[AM05] body-centered cubic silver: volume = 16.8 Å³ per atom; vs experiment: Ag (Fm-3m): volume 17.05 Å³/atom (293 K, diffraction)
[PBEsol] W2Nb (space group I4/mmm): volume = 16.2 Å³ per atom
[LDA] K2TaNbO6 (space group Fm-3m, No. 225), P = 2.5 GPa: volume = 12.3 Å³ per atom
[PET-MAD-S 1.6 (machine-learned potential)] wurtzite aluminum antimonide: volume = 29.5 Å³ per atom; vs experiment: AlSb (F-43m): volume 28.86 Å³/atom (diffraction)
[SevenNet-0 (machine-learned potential)] Fe13Ge3 (space group Pm-3m, No. 221): volume = 11.8 Å³ per atom
[PBE+U] CaGeV2O8 (space group C2/c, No. 15): volume = 13.7 Å³ per atom
[PBE+D3(BJ)] SnPt3SSe7 (space group P3m1, No. 156): volume = 20.9 Å³ per atom
[PET-OMAD-S (machine-learned potential)] LiTl2InF6 (space group Fm-3m, No. 225), uniaxial [001] strain of +1%: volume = 14.7 Å³ per atom
[rigid-ion Morse (force field)] BaCaTi2O6 (space group P4/mmm, No. 123), uniaxial [110] strain of -0.5%: volume = 12.1 Å³ per atom
[PBEsol] Al4PSb3 (space group Pmm2, No. 25): volume = 26.8 Å³ per atom
[r2SCAN] Pb2SnGe (space group P-4m2): volume = 35.2 Å³ per atom
[r2SCAN] α-silicon nitride: volume = 10.4 Å³ per atom; vs experiment: volume 10.49 Å³/atom (diffraction)
[PBE] Rb3Cl2Br (space group P-6m2, No. 187): volume = 39.4 Å³ per atom
[PBEsol] WMoO6 (space group P4mm, No. 99), (001) biaxial strain, ε = -0.8%: volume = 13.8 Å³ per atom
[PBEsol] MnP-type iron monophosphide (space group Pnma, No. 62), (010) biaxial strain, ε = +3%: volume = 11.3 Å³ per atom; vs experiment: unstrained FeP (Pnma): volume 11.80 Å³/atom (diffraction)
[PET-MAD-S 1.6 (machine-learned potential)] GeSi7 (space group Pm, No. 6), uniaxial [001] strain of -2.4%: volume = 20.2 Å³ per atom